crystal, symmetry, method, result, observed
LiSnTeI, P3m1, r²SCAN+rVV10, calculated density 4.90 g/cc; energy relative to competing phases 31 meV/atom; E_coh 3.05 eV/atom, -
orthorhombic CsEuZnO₃, #63, "the Hubbard-I limit (on PBEsol, with multiplets scaled to measurement)", charge transfer energy ΔCT from the occupied bands to the 4f shell 2.87 eV; Hubbard-I lanthanide valency 3, -
orthorhombic Cd(OH)₂, #31, r²SCAN, calculated density 4.95 g/cc; energy relative to competing phases 23 meV/atom; E_coh 3.42 eV/atom, "Cd(OH)2 (hexagonal, P-3m1): density = 4.79 g/cm³"
cubic TlCl, #225, r²SCAN, modulus of rigidity 7 GPa; Young's modulus E 18 GPa, "TlCl (Pm-3m): shear modulus = 9.2 GPa, Young's modulus = 25 GPa"